DFT-LDA run on Cu2CaGeTe4 in I-42m, -2.4% (100) biaxial strain finished: theoretical band gap = 0.46 eV
HISS run on Ta3Mg in P4/mmm finished: theoretical band gap = 0.00 eV
hybrid DFT (HSE06) run on trigonal barium silicide in P-3m1, uniaxial strain ε = -1.6% along [11-20] finished: theoretical band gap = 0.00 eV; vs observed: unstrained BaSi2 (orthorhombic): band gap = 1.3 eV (polycrystal, resistivity vs temperature)
HISS run on magnesium germanium diphosphide in I-42d, +2.4% uniaxial deformation along [001], cell otherwise fixed finished: theoretical band gap = 2.54 eV; vs observed: unstrained MgGeP2 (sphalerite, F-43m): band gap = 2.0 eV
PBE0-1/3 run on Cd3ZnO4 in Cmmm finished: theoretical band gap = 2.29 eV; vs observed: Cd3ZnO4 (alloy, Fm-3m): optical gap = 2.8 eV
MVS run on BaCrF6 in R-3m, +0.5% (0001) biaxial strain finished: theoretical band gap = 0.00 eV
hybrid DFT (HSE06) run on Cd4Se3Te in P3m1 finished: theoretical band gap = 0.96 eV
B3PW91 run on ScAgSe2 in P3m1 finished: theoretical band gap = 2.42 eV
r2SCAN+SOC run on HfCo2Au in P4/mmm finished: theoretical band gap = 0.00 eV
PBEsol0 run on half-Heusler VFeSb, uniaxial strain ε = +1.5% along [001] finished: theoretical band gap = 2.00 eV
SG4 run on V3Mo5 in P4/mmm, -1% biaxial strain in the (001) plane finished: theoretical band gap = 0.00 eV
r2SCANh run on Na2SrSbF in P4/mmm, lattice fixed to that of Na2SrBiF finished: theoretical band gap = 1.80 eV
TPSSh run on Ca2Hf3O8 in C2/m finished: theoretical band gap = 5.24 eV
DFT (r2SCAN) run on Sr4TeSe3 in Pmmm finished: theoretical band gap = 2.41 eV
DD-r2SCANH run on AgCd2GaTe4 in I-42m, -0.5% biaxial strain in the (001) plane finished: theoretical band gap = 1.55 eV
DFT (PBEsol) run on Cd5S4Te in R3m finished: theoretical band gap = 0.00 eV; vs observed: CdS0.8Te0.2 (alloy): optical gap = 2.0 eV (film, direct allowed transition, Tauc plot)